Calculated properties

hexagonal CuMnP (P-62m) was studied in PBE, where its formation energy per atom equals -0.2 eV per atom.

Within r2SCAN, BeAlB2 (P6mm) is found to have a formation energy per atom of 0.1 eV per atom.

Within PBE, hexagonal BiRbSn (P6<sub>3</sub>mc) (no spin) is found to have a calculated lowest direct bandgap of 0.20 eV.

Within PBEsol, rhombohedral CrO<sub>6</sub>Rb<sub>3</sub>Sc<sub>2</sub> (R-3m) is found to have a calculated bandgap of 1.4 eV.

Within r2SCAN, MgRhF7 (Imma) is found to have a largest site-resolved magnetic moment of 0.96 μB, a μ<sub>0M</sub> of 0.00 T and a ferromagnetic stabilization energy relative to the lowest competing magnetic order of -2 meV per magnetic atom.

Within r2SCAN, tetragonal As<sub>2</sub>CaK<sub>3</sub>Na (P-4m2) is found to have a magnetic moment of 0.0 μ_B/atom.

Within HSE06, pyrochlore Lu<sub>2</sub>O<sub>7</sub>V<sub>2</sub> is found to have a largest site-resolved magnetic moment of 0.82 μB, a μ<sub>0M</sub> of 0.19 T and a ferromagnetic stabilization energy relative to the lowest competing magnetic order of 5 meV per magnetic atom. As measured, it has an ordered moment of 0.95 μB (powder, for V, 5 K, SQUID saturation moment per V) and a net moment of 0.176 μB/atom (at 5 K, by magnetisation measurements, on a polycrystal).

Within r2SCAN+D4, triclinic phosphorus(III) chloride (P-1) is found to have an average volume per atom of 28 Å³/atom.

K2CrReO6 (Fm-3m) was studied in HSE06, where its μ<sub>0M</sub> equals 0.00 T.

Within r2SCAN+rVV10, Rb2TaCl4F2 (C2/m) is found to have a magnetic moment of 0.0 μ_B/atom.

Na4BaP2 (R-3m) was studied in r2SCAN+rVV10, where its average volume per atom equals 25 Å³/atom.

Within PBE, rhombohedral Au<sub>3</sub>InNa<sub>2</sub> (R-3m) is found to have a formation energy per atom of -0.3 eV per atom.

orthorhombic In<sub>2</sub>Lu<sub>6</sub>Ni (Immm) (no spin) was studied in r2SCAN, where its mass per unit volume equals 9.72 g/cm³, its cohesion energy equals 4.31 eV per atom and its electronic density of states at the Fermi level N(E<sub>F</sub>) equals 0.833 per eV per atom.

Within r2SCAN+U, monoclinic AsNiO<sub>5</sub>Rh (C2/c) is found to have a calculated lowest direct bandgap of 0.93 eV.

tetragonal MnO<sub>6</sub>Sr<sub>4</sub> (I4/mmm) was studied in r2SCAN, where its largest site-resolved magnetic moment equals 2.39 μB, its μ<sub>0M</sub> equals 0.00 T and its ferromagnetic stabilization energy relative to the lowest competing magnetic order equals -88 meV per magnetic atom.

Within r2SCAN+D4, orthorhombic molybdenum dioxydifluoride (Fmm2) is found to have a magnetic moment of 0.0 μ_B/atom.